formula; symmetry; case; functional; remark; result; observed
Y₂C electride; -; -; optB88-vdW; -; volume 22.7 Å³/atom; volume 22.71 Å³/atom (diffraction)
RuSn₂; #140; -; MACE-MPA-0 (machine-learned potential); -; highest zone-centre vibration of the computed cell 170.9 cm⁻¹; -
Al₃GaP₂As₂; #38; +0.8% uniaxial strain along [100]; GFN1-xTB (tight binding); -; volume 21.9 Å³/atom; -
MgLa₂SiO₆; #12; -; GGA-PBEsol; -; "transverse speed of sound in a polycrystal 2.849 km/s; elastic Debye temperature 430.4 K"; -
MgHg2Zn3Te6; P3m1; -; r²SCAN; -; "lattice constant a 4.458 Å; lattice constant c 22.10 Å; density 6.056 g/cm³; mean distance to the nearest neighbour 2.706 Å"; -
K₃AgTe; #176; -; optB88-vdW; doubtful; density of states within about 0.2 eV of the Fermi level 0.385 states/eV per atom; -
RbNaMg2P2; P4mm; -; GGA-PBEsol; -; energy of formation -0.60 eV/atom; -
Al₂Se₃; #9; -; HISS; -; computed band gap 3.45 eV; band gap 3.1 eV (α, monoclinic)